Crystal; Space group; Method; Result; experiment
Li5O9V4; #8; r2SCAN+U; "largest atomic magnetic moment 1.48 μB; saturation magnetisation μ_0M_s 0.08 T; ferromagnetic stabilization energy relative to the lowest competing magnetic order -13.3 meV per magnetic atom"; -
CuRbS4V; #82; r²SCAN; "largest atomic magnetic moment 0.12 μB; saturation magnetisation μ_0M_s 0.03 T; spin polarization ratio at the Fermi energy (absolute value) 7 %; ferromagnetic stabilization energy relative to the lowest competing magnetic order 4.2 meV per magnetic atom"; -
Ba2CuOsO6; I4/mmm; r²SCAN; "largest atomic magnetic moment 0.79 μB; saturation magnetisation μ_0M_s 0.23 T; spin polarization ratio at the Fermi energy (absolute value) 71 %; ferromagnetic stabilization energy relative to the lowest competing magnetic order 5 meV per magnetic atom"; -
LiMnAs; P4/nmm; r2SCAN+rVV10; "largest atomic magnetic moment 4.01 μB; saturation magnetisation μ_0M_s 0.00 T; ferromagnetic stabilization energy relative to the lowest competing magnetic order -435.5 meV per magnetic atom"; ordered moment = 3.72 μB (for Mn, at 1.6 K, by neutron diffraction, on a powder)
Cl6KMn2; #121; r2SCAN+U; "largest atomic magnetic moment 4.23 μB; saturation magnetisation μ_0M_s 0.46 T; spin polarization ratio at the Fermi energy (absolute value) 100 %; ferromagnetic stabilization energy relative to the lowest competing magnetic order 42 meV per magnetic atom"; -
B2Mn2Y; #139; GGA-PBEsol; "largest atomic magnetic moment 1.25 μB; saturation magnetisation μ_0M_s 0.00 T; spin polarization ratio at the Fermi energy (absolute value) 0.0 %; ferromagnetic stabilization energy relative to the lowest competing magnetic order -13 meV per magnetic atom"; -
MnO3Tc; #15; r2SCAN+U; "largest atomic magnetic moment 4.05 μB; saturation magnetisation μ_0M_s 0.00 T; ferromagnetic stabilization energy relative to the lowest competing magnetic order -164 meV per magnetic atom"; -
Be4Co3Ni2P; #65; r²SCAN; "largest atomic magnetic moment 0.45 μB; saturation magnetisation μ_0M_s 0.00 T; spin polarization ratio at the Fermi energy (absolute value) 0.0 %; ferromagnetic stabilization energy relative to the lowest competing magnetic order -5 meV per magnetic atom"; -